DFT results

| crystal | space group | system | theory | remark | result | measured |
|---|---|---|---|---|---|---|
| In₂ZnN | Cmcm | +3% [100] uniaxial strain | LDA | - | density of states N(E) averaged over approximately E_F ± 0.2 eV 0.233 states/eV per atom | - |
| TiTaFeRh | F4̄3m | - | MACE-MPA-0 (machine-learned potential) | without LO-TO splitting | highest optical phonon frequency at Γ 217 1/cm | - |
| LiH₃N₃C₃O₃Cl | R3m | - | PBEsol | - | unit cell dimension a 7.704 Å; mass per unit volume 1.736 g/cm3; mean NN distance 1.262 Å | a = 7.708, c = 9.448 Å (synchrotron powder X-ray diffraction) |
| Sn₃Ge₃Se₅Te | P4mm | -1.6% equibiaxial strain in (001) | PBEsol | - | volume 24.1 Å³/atom | - |
| BiPb₂TaO₆ | I4/m | - | mTASK | - | electron effective mass m* 0.46 mₑ | - |
| AlB₄N₅ | I4̄ | +3% [001] uniaxial strain | GFN1-xTB (tight binding) | - | calculated bandgap energy 4.52 eV | - |
| V₅MnFe₄ | P4/mmm | +3% equibiaxial strain in (001) | CHGNet 0.3.0 (machine-learned potential) | - | volume 12.0 Å³/atom | - |
| SrAsF | Cmcm | - | SevenNet-l3i5 (machine-learned potential) | doubtful: it relaxed to a cell whose proportions differ from the given one's by over 8% | lowest Γ-point phonon frequency excluding acoustic modes (imaginary reported as negative) 49.40 1/cm | - |
| NbRu₅Ge₄ | P4/mmm | - | PET-OMat-S (machine-learned potential) | - | lowest Γ-point phonon frequency excluding acoustic modes (imaginary reported as negative) 38.77 1/cm | - |
| Ni | Pm3̄n | - | r2SCAN | doubtful: the cell is unstable against strain in DFT | elastic stiffness c11 371.6 GPa; elastic stiffness c12 114.7 GPa; elastic stiffness c44 -8.06 GPa | - |
| AuCuS | Cmcm | - | PBEsol | - | volume 17.9 Å³/atom | - |
| Y₂TiN₃ | Cmmm | - | r2SCAN+SOC | - | ΔE_f -1.76 eV per atom | - |
| Ag₂CuIn₂ | C2/m | +1.5% equibiaxial strain in (010) | r2SCAN | - | density of states N(E) averaged over approximately E_F ± 0.2 eV 0.285 states/eV per atom; energy relative to the unstrained structure 2.914 meV atom⁻¹; direction-averaged in-plane stress σ_ip (positive for tension) 1.651 GPa | - |
| Ca2OsBiO6 | R-3 | - | LDA | - | maximum spin magnetic moment on a single atom 1.354 μB | - |
| YCr₄C₄ | I4/m | - | SevenNet-0 (machine-learned potential) | without LO-TO splitting | highest optical phonon frequency at Γ 659 1/cm | - |
| CsLaSn₂O₆ | P4/mmm | - | PBEsol | doubtful | directionally averaged hole effective mass (harmonic mean) 2.035 mₑ | - |
| UPt₅Al₂ | I4/mmm | - | HSE06 | - | calculated bandgap energy 0.00 eV | - |
| tetrataenite (NiFe) | - | strained +2.25% in shear between [001] and [110] | r2SCAN | - | net magnetization 1.76 μ_B/atom | unstrained Fe0.5Ni0.5 (alloy, Fm-3m): saturation moment per atom = 1.56 μB (single crystal, 300 K, disordered, volume magnetization) |
| RaMnTeO₆ | P312 | - | SCAN | - | ΔE_f -2.09 eV per atom | - |
| C₆H₆In₂F₂Se₄ | P1̄ | at p = 1 GPa | r2SCAN+D3(BJ) | - | volume 15.4 Å³/atom | - |
| C₆H₅I₂N | P2₁2₁2₁ | (010)-plane biaxial strain: +2%, cell clamped out of plane | PBEsol+D3 | - | electron effective mass m* 1.83 mₑ | - |
| CuBiO₂ | P6₃/mmc | - | PBEsol | - | ΔE_f -0.87 eV per atom | - |
| ordered PbS₀.₂₅Se₀.₅Te₀.₂₅ | I4̄2m | - | PBEsol | - | volume 39.5 Å³/atom | - |
| CsCdCl₂Br | P4/mmm | - | PET-OMAD-S+D3(BJ) (machine-learned potential) | - | shear modulus (VRH average) 16.47 GPa; E_VRH 42.87 GPa; elastic stiffness c11 68.65 GPa; elastic stiffness c12 21.38 GPa; elastic stiffness c13 19.07 GPa; elastic stiffness c33 67.15 GPa | - |
| CdBi₂S₄ | C2/m | - | HSE06 | - | electron effective mass m* 0.30 mₑ | - |
| Cd4Sn2SeTe5 | P3m1 | on the lattice of Pb4Sn2SeTe5 | HSE06 | - | calculated bandgap energy 0.00 eV | - |
| TaCo | Pm-3m | -3% biaxial strain in the (001) plane | HSE06 | not the ground state | net magnetization 0.94 μ_B/atom | - |
| TiIr2Ga | I4/mmm | -3% uniaxial strain along [001] | vdW-DF-cx | - | calculated bandgap energy 0.00 eV | - |
| In2AlGaSe4 | P1 | +1.6% biaxial strain in the (010) plane | PBEsol | - | maximum first-shell bond length around aluminum 2.440 Å; out-of-plane strain normal to (010) -1.473 % | - |
| orthorhombic I | - | - | sX-LDA | - | calculated bandgap energy 1.16 eV | band gap = 1.3 eV |
| TiV₂NiSi₂ | R3̄m | -1.5% equibiaxial strain in (0001) | PET-OMat-S (machine-learned potential) | - | volume 15.4 Å³/atom | - |
| Pb₂Sn₂CdS₅ | R3m | - | PBEsol | - | volume 23.7 Å³/atom | - |